Calculated properties

Within HSE06@PBE, trigonal Hf1 O4 Sn1 (P-3m1) ((0001) in-plane biaxial strain of +1%) is found to have a theoretical direct gap E$_{g}$,dir of 3.592 eV. orthorhombic Nb3 Si8 W1 (Immm) was studied in r2SCAN, where its average DOS within approximately ±0.4 eV of the Fermi level equals 0.261 states/eV per atom. Within r²SCAN+rVV10, tetragonal Pb4 S1 Se4 Sn1 (I4mm) (remark: doubtful: it includes the strain energy of another functional's geometry) is found to have an enthalpy of formation of -0.65 eV/atom. Within revPBE, rhombohedral In1 N8 Sc7 (R-3m) (remark: doubtful: the gap is so narrow that the bands may be inverted) is found to have a m$_{e}$* of 0.32 m0. orthorhombic Mg1 O5 Zr2 (Cmcm) (at 5 GPa) was studied in PBEsol, where its a equals 3.930 angstrom, its lattice parameter b equals 10.27 angstrom, its cell length c equals 10.29 angstrom, its crystal density equals 4.591 g/cm³, its average nearest-neighbour interatomic distance equals 2.008 angstrom and its ⟨d⟩ from the Zr site to its 6 NNs equals 2.087 angstrom. Within PET-OMAD-S (machine-learned potential), trigonal Cd4 Hg1 S5 (P3m1) (+1.6% uniaxial deformation along [0001], cell otherwise fixed) is found to have an E$_{strain}$ of 1.895 meV atom⁻¹ and a uniaxial stress (+ tensile, − compressive) of 1.498 GPa. trigonal cesium antimony chloride (P321) (at 4 GPa) was studied in PBEsol, where its theoretical direct gap E$_{g}$,dir equals 1.870 eV. In experiments on Cs3Sb2Cl9 (orthorhombic beta phase, Pnma) at ambient pressure, the optical gap is 2.98 eV (UV-vis diffuse reflectance). Within MACE-MPA-0 (machine-learned potential), LiRhO2 (R-3m) (with the lattice vectors of LiCoO2) is found to have a shear modulus (VRH average) of 69.67 GPa, a Young's modulus (Voigt–Reuss–Hill average) of 190.5 GPa, an elastic constant C$_{11}$ of 312.5 GPa, an elastic constant C$_{12}$ of 183.9 GPa, an elastic constant C$_{13}$ of 209.5 GPa and an elastic constant C$_{33}$ of 327.8 GPa. trigonal Al4 In2 N5 P1 (P3m1) ((0001) in-plane biaxial strain of -1%) was studied in PET-MAD-S 1.6 (machine-learned potential), where its volume equals 13.2 Å³/atom. Within revTPSS, rhombohedral Bi1 La1 O6 Ru2 (R32) is found to have a total magnetic moment per atom of 0.20 μB per atom. tetragonal Ba1 Ca1 O6 Ti2 (P4/mmm) was studied in MACE-MPA-0 (machine-learned potential), where its volume equals 12.4 Å³/atom. monoclinic Hf1 Pt1 Te4 (P2/m) was studied in SCAN (remark: doubtful: it includes the strain energy of another functional's geometry), where its enthalpy of formation equals -0.55 eV/atom. Ba2BiTaO6 (Amm2) was studied in PBE, where its enthalpy of formation equals -2.44 eV/atom. hexagonal Co6 Ta1 W1 (P-6m2) was studied in MACE-MPA-0 (machine-learned potential), where its enthalpy of formation equals -0.14 eV/atom. Within MACE-MPA-0 (machine-learned potential), rhombohedral Co1 Ni1 O6 Ti2 (R3) is found to have a B$_{0}$ of 179 GPa. Within PBEsol, Sn3Si5 (Cmm2) (on the lattice of Ge3Si5) is found to have an average DOS within approximately ±0.2 eV of the Fermi level of 0.090 states/eV per atom. Within LDA, V6BC3 (Amm2) is found to have a volume of 8.9 Å³/atom. rhombohedral Al1 N2 Y1 (R-3m) was studied in PBEsol, where its m$_{e}$* equals 0.31 m0. cubic pyrochlore cadmium pyroniobate was studied in PBE, where its theoretical direct gap E$_{g}$,dir equals 2.462 eV. Within TPSS, cubic O6 Sr2 Ti1 Zr1 (Fm-3m) is found to have a total energy with respect to the P4/mmm structure of -14.34 meV atom⁻¹. Within SevenNet-l3i5 (machine-learned potential), orthorhombic Fe1 Ni2 Pt1 (Pmm2) (remark: without LO-TO splitting) is found to have a top zone-centre optical mode of 279 cm^-1. Within PBEsol, B11 TiCu (uniaxially strained by +0.75% along [110]) (remark: doubtful: the cell may not be fully relaxed) is found to have a volume of 13.8 Å³/atom. Measurements on unstrained TiCu (P4/nmm) find a volume of 14.22 Å³/atom (diffraction). Within HSE06@PBE, KLiTaNbO6 (R3) is found to have a theoretical direct gap E$_{g}$,dir of 5.995 eV. cubic As1 Cu6 O8 P1 (P23) was studied in PBEsol (remark: doubtful), where its average DOS within approximately ±0.4 eV of the Fermi level equals 0.223 states/eV per atom. rhombohedral Bi2 O6 Pb1 Ru1 (R32) (at 6 GPa) was studied in PBE, where its highest spin moment of any atom equals 1.342 Bohr magnetons. Within PBE, tetragonal Ge1 Mo1 Si1 (I4mm) ((001) in-plane biaxial strain of +2%) (remark: doubtful) is found to have an average DOS within approximately ±0.2 eV of the Fermi level of 0.124 states/eV per atom. Co3NiSi8 (R-3m) (+2% biaxial strain in the (0001) plane) was studied in GFN1-xTB (tight binding), where its volume equals 14.2 Å³/atom. Au3In (Pm-3m) was studied in r2SCAN (remark: doubtful), where its mean Fermi velocity ⟨v$_{F}$⟩ equals 12.68 10⁵ m/s. monoclinic Ge2 N4 Si1 (Cc) (at 4 GPa) was studied in PBE+D3(BJ), where its m$_{e}$* equals 0.32 m0. Within PBE, trigonal C1 O1 Pb1 V1 (P3m1) (sheared by +2.25% between the [1-100] and [0001] axes) is found to have a total density of states (TDOS) at E$_{F}$ of 0.183 states/eV per atom, a mean Fermi velocity ⟨v$_{F}$⟩ of 5.581 10⁵ m/s and a shearing stress of 0.188 GPa. trigonal Al1 In5 N5 P1 (P3m1) was studied in MACE-MPA-0 (machine-learned potential), where its lowest ω$_{opt}$(Γ) (< 0 if imaginary) equals 32.84 cm^-1. Fe3Co3Si2 (R3m) (-4.5% biaxial strain in the (0001) plane) was studied in LDA, where its theoretical band gap equals 0.00 eV.